{"formula": "Mo1 P2", "sg": "Cmc2₁", "case": "ε_biax = +1% in the (100) plane", "xc": "DFT-r2SCAN", "average volume per atom [A^3/atom]": 15.0}
{"formula": "Al4 As2 N1 P1", "sg": "Pm", "xc": "GFN1-xTB (tight binding)", "remark": "without LO-TO splitting", "highest-frequency Γ mode without LO–TO splitting [cm^-1]": 479}
{"formula": "Ag1 B2 Cu1 S4", "sg": "I4̄", "case": "(100)-plane biaxial strain: +2.4%, cell clamped out of plane", "xc": "PET-OMat-S+D3(BJ) (machine-learned potential)", "lowest zone-centre optic mode frequency (negative when imaginary) [cm^-1]": 56.37}
{"formula": "ordered Mg₀.₅Zn₀.₅Te", "sg": "P4̄m2", "case": "-2.4% axial strain in the [001] direction", "xc": "DD-r2SCANH", "calculated lowest direct band-gap energy E_dir [eV]": 2.751}
{"formula": "Co2 Ge1 Li1", "sg": "I4/mmm", "xc": "DFT-PBEsol", "density of states N(E) averaged over approximately E_F ± 0.4 eV [states/eV per atom]": 0.874}
{"formula": "CuAl2-type Ta₂Ni", "case": "(001)-plane biaxial strain: +3%, cell clamped out of plane", "xc": "EAM (force field)", "lowest zone-centre optic mode frequency (negative when imaginary) [cm^-1]": 74.83}
{"formula": "Ru3 Sc2 Sn1", "sg": "C2/m", "xc": "DFT-r2SCAN", "calculated bandgap energy [eV]": 0.00}
{"formula": "Fr1 In1 Te2", "sg": "P6₃/mmc", "xc": "DFT-HSE06", "remark": "doubtful", "average electron effective mass [m_0]": 0.30}
{"formula": "C2 Lu4 S1 Se1", "sg": "P6̄m2", "xc": "PET-OMAD-S (machine-learned potential)", "C44 [GPa]": 75.43, "Poisson's ratio from the Hill-averaged bulk and shear moduli": 0.221, "aggregate compressional wave velocity V_P [km/s]": 4.388, "aggregate shear-wave velocity V_S [km/s]": 2.625, "θ_D from elastic constants [K]": 333.7}
{"formula": "Cl1 F4 N1 O1", "sg": "I4cm", "case": "pressure: 1.5 GPa", "xc": "PET-OMAD-S+D3(BJ) (machine-learned potential)", "lowest zone-centre optic mode frequency (negative when imaginary) [cm^-1]": 89.05}
{"formula": "In2 Ti5 W1", "sg": "I4/mmm", "xc": "DFT-PBEsol", "formation energy [eV per atom]": -0.18}
{"formula": "Al4 O8 Ti1", "sg": "C2/m", "xc": "rev-vdW-DF2", "remark": "doubtful", "average electron effective mass [m_0]": 1.93}
{"formula": "Nb1 Ru1 Ta1", "sg": "Fmm2", "xc": "rev-vdW-DF2", "density of states N(E) averaged over approximately E_F ± 0.4 eV [states/eV per atom]": 0.885}
{"formula": "B1 Ga3 P3 Sb1", "sg": "Amm2", "xc": "DFT-PBEsol", "lowest zone-centre optic mode frequency (negative when imaginary) [cm^-1]": 74.11}
{"formula": "Zn₂SiO₄-II", "experiment": "Zn2SiO4 (willemite): refractive index 1.691 (natural mineral)", "xc": "HSE06+BSE", "n(589 nm) with excitonic effects": 1.809}
{"formula": "Se1 Sn3 Te2", "sg": "Immm", "xc": "DFT-r2SCAN", "average volume per atom [A^3/atom]": 30.6}
{"formula": "Ag2CuGeTe4", "sg": "I-42m", "xc": "DFT-PBEsol", "C33 [GPa]": 73.16, "C44 [GPa]": 21.37, "Poisson's ratio from the Hill-averaged bulk and shear moduli": 0.381, "aggregate compressional wave velocity V_P [km/s]": 3.379, "aggregate shear-wave velocity V_S [km/s]": 1.481, "θ_D from elastic constants [K]": 163.1}
{"formula": "Ga2 Pt1 Ru1", "sg": "P4/mmm", "xc": "vdW-DF3-opt1", "formation energy [eV per atom]": -0.46}
{"formula": "Li1 Na2 S1 Se3 Ta1", "sg": "Cm", "xc": "SG4", "remark": "doubtful", "m_h* (harmonic average over directions) [m_0]": 3.446}
{"formula": "Al1 P1 S2 Se1", "sg": "C2/m", "xc": "r2SCAN+D3(BJ)", "ω_max(Γ) of the simulation cell [cm^-1]": 511.2, "AlPSe₃–AlPS₃ mixing energy (C2/m endmembers as reference) [meV per atom]": 30.31}
{"formula": "Ag1 O1", "sg": "P4₂/mmc", "xc": "DFT-r2SCAN", "lowest zone-centre optic mode frequency (negative when imaginary) [cm^-1]": 115.5, "basal-plane resistivity due to electron-phonon scattering at room temperature [μΩ cm]": 134.7, "e-ph resistivity at room temperature (I ∥ c) [μΩ cm]": 74.77, "dimensionless electron–phonon coupling λ_el-ph": 0.994, "electron mean free path λ (300 K) [nm]": 1.763}
{"formula": "Al3 N7 Sc4", "sg": "R3m", "xc": "r2SCAN+rVV10", "average volume per atom [A^3/atom]": 10.0}
{"formula": "alpha-N", "sg": "Pa3̄", "case": "pressure: 1 GPa", "experiment": "N2 (Pa-3) at ambient pressure: highest zone-centre phonon 2328 cm⁻¹ (Raman)", "xc": "vdW-DF3-opt1", "remark": "without LO-TO splitting", "highest-frequency Γ mode without LO–TO splitting [cm^-1]": 2336}
{"formula": "Ba1 O8 Sb2 Zr1", "sg": "P3̄m1", "xc": "mBJ", "remark": "doubtful", "m_h* (harmonic average over directions) [m_0]": 3.140}
{"formula": "ordered Pd₂Ge₀.₅Si₀.₅", "sg": "P4/mmm", "xc": "DFT-HSE06", "formation energy [eV per atom]": -0.68}
{"formula": "N2 Sc3", "sg": "R3̄m", "xc": "DFT-PBEsol", "lowest zone-centre optic mode frequency (negative when imaginary) [cm^-1]": 138.9}
{"formula": "Mg1 S2 Se1 Zn2", "sg": "I4̄m2", "case": "+2.25% shear, axes [110] and [001]", "xc": "DFT-PBEsol", "remark": "without LO-TO splitting", "highest-frequency Γ mode without LO–TO splitting [cm^-1]": 363}
{"formula": "Ti2Pt2GePb", "sg": "R3m", "xc": "DFT-PBEsol", "remark": "doubtful", "low-frequency dielectric constant": 26.9}
{"formula": "Au2 S2 Se1 Sn1", "sg": "Cmc2₁", "xc": "HSE03", "calculated lowest direct band-gap energy E_dir [eV]": 2.068}
{"formula": "Sn1 Sr1", "sg": "Cmcm", "xc": "r2SCAN+D3(BJ)", "calculated bandgap energy [eV]": 0.00}
{"formula": "CaFeMnP2", "sg": "I-4m2", "xc": "DFT-HSE06", "calculated bandgap energy [eV]": 0.00}
{"formula": "BaAu2SnS2Se2", "sg": "C2", "xc": "DFT (LDA)", "remark": "doubtful: it includes the strain energy of another functional's geometry", "formation energy [eV per atom]": -0.73}